Crystal, Symmetry, Case, Theory, Remark, Result, lab value
SnSiC2, P3m1, "neutral C vacancy (next to 4 Si), 32-atom cell, from the pure elements", DFT (PBEsol), -, defect formation energy 2.82 eV, -
Sb2S3, R-3m, "(0001) biaxial strain, ε∥ = -0.5%", LDA+SOC, -, calculated occupied-unoccupied gap 0.081 eV, -
(11-20)-oriented GaAl2AsSb2 surface, P3m1, 8.6 Å thick film, HSE06@PBE, -, EA 3.80 eV, -
Cd2Sb2Te5, P-3m1, "neutral Sb vacancy, relative to the pure elements, supercell of 36 atoms", PBE+D3(BJ), -, defect formation energy 1.72 eV, -
In2NAs, P-4m2, "neutral As interstitial, 32-atom cell", RPBE, -, D(E) averaged from about 0.4 eV below to about 0.4 eV above EF 0.099 states/eV per atom, -
(001)-oriented TaSb2 surface, C2/m, 21.4 Å thick film, DFT (PBEsol), -, workfunction 4.75 eV, -
NbNi3, Pmmn, -, DFT-LDA, -, V/N 11.6 A^3/atom, volume 12.44 Å³/atom (diffraction)
CaTiO3, R-3, -, HSE06 hybrid DFT, -, calculated band gap 5.38 eV, CaTiO3 (Pnma): band gap 3.5 eV (powder)
VO2(R), -, "Cl-on-O substitution, substitution level 1/16", PBE+rVV10L, doubtful: it includes the strain energy of another functional's geometry, substitution energy E_sub 2.42 eV, -
GaSb, -, -, PW91, -, calculated occupied-unoccupied gap 0.093 eV, -
TaN, P63/mmc, "Mn substituting for Ta (site 1 of 2), 1 in 16", DFT (PBE), -, a 2.931 Å; c lattice constant 11.64 Å; mean distance between the dopant and its 6 nearest neighbours 2.253 Å; change in average atomic volume -0.902 %, -
AsP, -, "slab model of the (11-20) surface, ≈9 Å thick, As → Ge substitution at the outermost As sites", r2SCAN meta-GGA, -, calculated band gap 0.00 eV, -
TaVNb2O10, Pm, -, DFT (PBE), -, average distance between Ta and its 5 nearest neighbours 1.937 Å; average distance between V and its 5 nearest neighbours 1.836 Å, -
MnCo2Ni, Pmm2, -, DFT-LDA, -, calculated band gap 0.00 eV, -
(110)-oriented Ti2RuCu surface, P4/mmm, 6.5 Å thick film, r2SCAN meta-GGA, -, average nearest-neighbor distance 2.570 Å; film thickness (nucleus to nucleus) 4.408 Å; minimum distance between any two atoms 2.520 Å, -
Nb6CN2, P312, -, DFT (PBEsol), -, density 8.302 g cm⁻³; average nearest-neighbor distance 2.149 Å; a 5.294 Å; c lattice constant 4.923 Å; average distance between N and its 6 nearest neighbours 2.150 Å; average distance between C and its 6 nearest neighbours 2.160 Å, -
Cu2In2HfSnO8, Imm2, -, vdW-DF-cx, doubtful: it includes the strain energy of another functional's geometry, enthalpy of formation -1.66 eV/atom, -
Sn2Pt2S7Se, Cm, -, PET-OMat-S+D3(BJ) (machine-learned potential), -, lowest zone-center optical phonon frequency (negative if imaginary) 42.77 1/cm, -
(110)-oriented rock-salt NaI surface, -, 4.5 Å thick film, PBE+D3(BJ), doubtful: it includes the strain energy of another functional's geometry, surface energy σ 0.29 J/m2, -
(11-20)-oriented rhombohedral GeTe surface, -, 12.7 Å thick film, DFT (PBEsol), -, EA 4.14 eV, "GeTe (R3m): electron affinity 4.2 eV (2e+20 carriers per cm³, from Al-Al2O3-GeTe junction, tunnelling)"
InGa2AlO6, R3, "neutral Ga vacancy (site 1 of 2), relative to the pure elements, supercell of 40 atoms", MACE-MPA-0+D3(BJ) (machine-learned potential), -, defect formation energy 8.88 eV, -
TaSnSe2S2, -, ultrathin sheet, SevenNet-0 (machine-learned potential), -, enthalpy of mixing from the two-dimensional end members TaSnS4 and TaSnSe4 of the same structure type -10.90 meV per atom, -
InAl2As3, I-4m2, -, DFT (PBEsol), -, V/N 24.6 A^3/atom, -
RbCl, Pm-3m, "(110) surface, 8.2 Å film", DFT (PBEsol), -, ionization potential (IP) 5.46 eV, -
(110)-oriented chalcopyrite CdSnAs2 surface, I-42d, 6.5 Å thick film, DFT (PBEsol), -, calculated band gap 0.23 eV, "bulk CdSnAs2 (chalcopyrite, I-42d): band gap 0.26 eV (0 K)"
GaBSb2, R3m, "Ge-on-Sb substitution (next to 1 B and 3 Ga), 12.5% Ge-doped", r2SCAN meta-GGA, -, a 3.946 Å; mean distance between the dopant and its 4 nearest neighbours 2.321 Å; change in average atomic volume -3.946 %, -
AlIn5PAs5, Pm, -, r2SCAN meta-GGA, -, "density 5.164 g cm⁻³; average nearest-neighbor distance 2.566 Å; a 7.346 Å; unit-cell edge length b 4.237 Å; c lattice constant 10.40 Å; ∠(a, c) of the conventional cell 90.06 °", -
TaWS2Se2, P-6m2, "Bi substituting for Ta, 11.1% Bi", PBE+D3(BJ), "doubtful: the average over energy may be far from the value at the Fermi level itself, and can even change the other way", D(E) averaged from about 0.4 eV below to about 0.4 eV above EF 0.317 states/eV per atom, -
K2S, Fm-3m, "P-on-S substitution, substitution level 1/8", DFT (PBEsol), -, net magnetic moment of the simulation cell (spin only) 1.001 μ_B; largest single-site spin moment (m_max) 0.316 μ_B, -
ordered Hf0.5Ti0.5Ge, Amm2, -, DFT (PBEsol), -, D(E) averaged from about 0.2 eV below to about 0.2 eV above EF 0.454 states/eV per atom; avg. Fermi velocity vF 4.075 10⁵ m/s, -
(100)-oriented Zr2Ti2NbN5 surface, C2/m, 18.2 Å thick film, DFT (PBE), -, D(E) averaged from about 0.2 eV below to about 0.2 eV above EF 0.415 states/eV per atom, -
beta-Ge3N4, -, "neutral Ge vacancy, supercell of 28 atoms, under germanium-rich conditions", DFT (PBE), doubtful: it includes the strain energy of another functional's geometry, defect formation energy 8.64 eV, -